Computed values

Q: What does hybrid DFT (HSE06) give for AlSb2Se [#2] (using the InSb2Se cell parameters)?
A: The theoretical band gap is 1.0 eV.

Task: estimate the HSE06+D3(BJ) result for Hf3ZrS8 [R-3m].
Answer: theoretical band gap 1.6 eV

Task: estimate the rev-vdW-DF2 result for Ge2TeSe6 [C2/m].
Answer: formation energy -0.1 eV per atom

Task: estimate the DFT (r2SCAN) result for MgV2O5 [#63] (under an applied pressure of 9 GPa).
Answer: volume 12 Å³ per atom

Task: estimate the DFT (r2SCAN) result for NaSb3O4Br2 [#38].
Answer: mean electron effective mass 0.59 electron masses

Task: estimate the DFT (LDA) result for delta-MoN [P63mc].
Answer: volume 10 Å³ per atom
Experiment gives MoN (P63mc) a volume of 10.01 Å³/atom (diffraction).

Q: What does DFT (PBEsol) give for Sc4PSe3 [#139] (using the Sc4AsSe3 cell parameters)?
A: The density of states within about 0.2 eV of the Fermi level is 0.443 states/eV per atom, the shear modulus (Hill average) is 49.80 GPa, the Young's modulus (Hill average) is 124.8 GPa, the elastic constant C11 is 202.8 GPa, the elastic constant C12 is 28.49 GPa and the elastic constant C13 is 29.38 GPa.

Q: What does WC give for LaSb [#123]?
A: The theoretical band gap is 0.0 eV.
When LaSb (NaCl type, Fm-3m) is measured, the band gap is 0 eV (a metal, no gap).

Q: What does DFT (r2SCAN) give for Pb2HfO4 [#139]?
A: The theoretical smallest direct gap is 2.255 eV.

Q: What does WC give for Ti2Nb2Ge3 [#166] (remark: doubtful: the average over energy may be far from the value at the Fermi level itself, and can even change the other way)?
A: The density of states within about 0.2 eV of the Fermi level is 0.411 states/eV per atom.

Q: What does PET-OMAD-S (machine-learned potential) give for Ba2CaAu [#59]?
A: The volume is 42 Å³ per atom.

Q: What does r2SCAN+rVV10 give for C10H10F6ClN2P [#12] (shear strain of +1.5% between the [100] and [010] directions)?
A: The energy relative to the unstrained cell is 0.009 meV/atom and the shear stress is 0.022 GPa.